First-principles data

* Au₂SiS₃ (Cmc2₁): r²SCAN+D3(BJ) (remark: without LO-TO splitting) top optical phonon 546 cm⁻¹
* HgZn4Te5 (I-4m2), at 8 GPa: hybrid DFT (HSE06) lattice constant a 4.209 Å, lattice constant c 29.97 Å, density 6.882 g/cm³, mean distance to the nearest neighbour 2.568 Å, shortest distance from Hg to its first shell of neighbours 2.705 Å, longest distance from Hg to its first shell of neighbours 2.705 Å
* LaAu₂Ag₂ intermetallic (I4/mmm): hybrid DFT (HSE06) energy of formation -0.4 eV per atom
* CoPdNi₂ intermetallic (P4/mmm): hybrid DFT (HSE06) (remark: doubtful: it relaxed to a cell whose proportions differ from the given one's by over 8%) calculated band gap 0.0 eV
* Sn3STe5 (P3m1): DFT-LDA energy of formation -0.2 eV per atom
* BaRhAl4Si2 (P4/mmm): hybrid DFT (HSE06) density of states within about 0.2 eV of the Fermi level 0.208 states/eV per atom
* MgPd5P (P4/mmm): LAK density of states within about 0.2 eV of the Fermi level 0.273 states/eV per atom
* Zn4S2SeTe (I-4): PET-MAD-S 1.6 (machine-learned potential) (remark: without LO-TO splitting) top optical phonon 300 cm⁻¹
* PdAuCuSn₂ intermetallic (P3m1): r²SCAN+rVV10 energy of formation -0.2 eV per atom
* Cd2HgIn3Sb3S3 (Cm): PET-OMAD-S+D3(BJ) (machine-learned potential) transverse speed of sound in a polycrystal 1.621 km/s, elastic Debye temperature 177.1 K
* BaSrZnSi (barium strontium zinc silicide) (R3m): DFT (PBEsol) resistivity times mean free path, ρλ (mean over directions) 56.35 10⁻¹⁶ Ω m², resistivity times mean free path, ρλ (in the basal plane) 54.72 10⁻¹⁶ Ω m², resistivity times mean free path, ρλ (along c) 59.92 10⁻¹⁶ Ω m², Poisson's ratio (Hill average) 0.256
* cubic Hf₃N₄, +3% [110] uniaxial strain, lateral dimensions fixed: LC-ωPBE calculated band gap 6.8 eV [experiment: unstrained Hf3N4 (cubic (c-Hf3N4), I-43d): band gap = 1.8 eV]
* MnCoTe (F-43m), +3% uniaxial strain along [111]: DFT (r2SCAN) net moment 1.3 μB per atom
* VS₂ (vanadium sulfide) (P6₃mc): r²SCAN+rVV10 (remark: without LO-TO splitting) top optical phonon 406 cm⁻¹ [experiment: VS2 (P-3m1): highest zone-centre phonon = 390 cm⁻¹ (powder, 5 K, far-infrared absorption in a CsI pellet)]
* SrCaAu₂P₂ (strontium calcium gold phosphide) (P3̄m1): DFT (r2SCAN) density 7.353 g/cm³, mean distance to the nearest neighbour 2.726 Å, lattice constant a 4.303 Å, lattice constant c 8.219 Å, mean distance from the Au site to its 3 nearest neighbours 2.485 Å
* Li₂Au₂SnPbO₄ (C2): DFT (PBEsol) hole mass (harmonic mean over directions) 0.442 m_e
* CdMgSSe (Pm): SCAN+rVV10 hole mass (harmonic mean over directions) 0.494 m_e
* Pb₃Sc₄O₉ (lead scandium oxide) (R3̄): hybrid DFT (HSE06) volume 14 Å³ per atom
* BaSr₂CaSe₄ (barium strontium calcium selenide) (Cmmm), biaxial ε_∥ = +0.75%, (010) plane: GLLB-SC calculated smallest direct gap 4.180 eV
* ZrPtGe (F-43m): RPA@r²SCAN energy of formation -1.0 eV per atom
* Nb₇Au intermetallic (P4/mmm): DFT-LDA density of states within about 0.2 eV of the Fermi level 0.894 states/eV per atom
* BaCu₂GeS₄ (P3₁21), (0001) biaxial strain, ε_∥ = +1.6%, ε_⊥ = 0: DFT (r2SCAN) static permittivity 11
* Cd₃STe₂ (P6₃mc): PET-OMAD-S (machine-learned potential) energy of formation -0.4 eV per atom
* Cu₂GaZn₃ intermetallic (P4̄m2), using the Cu₂GaAl₃ cell parameters: hybrid DFT (HSE06) calculated band gap 0.0 eV
* AgP₂ (silver phosphide) (P2₁/c): DFT (PBEsol) energy of formation 0.0 eV per atom [experiment: formation enthalpy = -11 kcal/mol (298 K)]
* Cs₂Ag₂ZnHgSe₄ (C222): hybrid DFT (HSE06) highest zone-centre vibration of the computed cell 166.1 cm⁻¹
* Cs₂SnSb₂ (cesium tin antimonide) (Ibam): DFT-LDA shear modulus (Hill average) 4.54 GPa, Young's modulus (Hill average) 12.51 GPa, Poisson's ratio (Hill average) 0.377, longitudinal speed of sound in a polycrystal 2.205 km/s, transverse speed of sound in a polycrystal 0.980 km/s, elastic Debye temperature 93.19 K
* ordered CaAs₀.₂₅P₂.₇₅ (P1), (100) biaxial strain, ε_∥ = +2%, ε_⊥ = 0: DFT-LDA calculated band gap 1.0 eV
* YInBr₆ (yttrium indium bromide) (C2): HSE06+D3 density 4.107 g/cm³, mean distance to the nearest neighbour 2.706 Å, lattice constant a 6.963 Å, lattice constant b 12.05 Å, lattice constant c 6.965 Å, β of the conventional cell 109.1 °
* SeOF₂ (P1), at a pressure of 1 GPa: HSE06+D3(BJ) lowest optical phonon at the zone centre (negative if imaginary) 105.5 cm⁻¹
* HfNI (P4/nmm): B3PW91 calculated smallest direct gap 3.619 eV
* palmierite-type Ba₃Nb₂O₈, (0001) biaxial strain, ε_∥ = -2.4%, ε_⊥ = 0: HISS calculated band gap 7.0 eV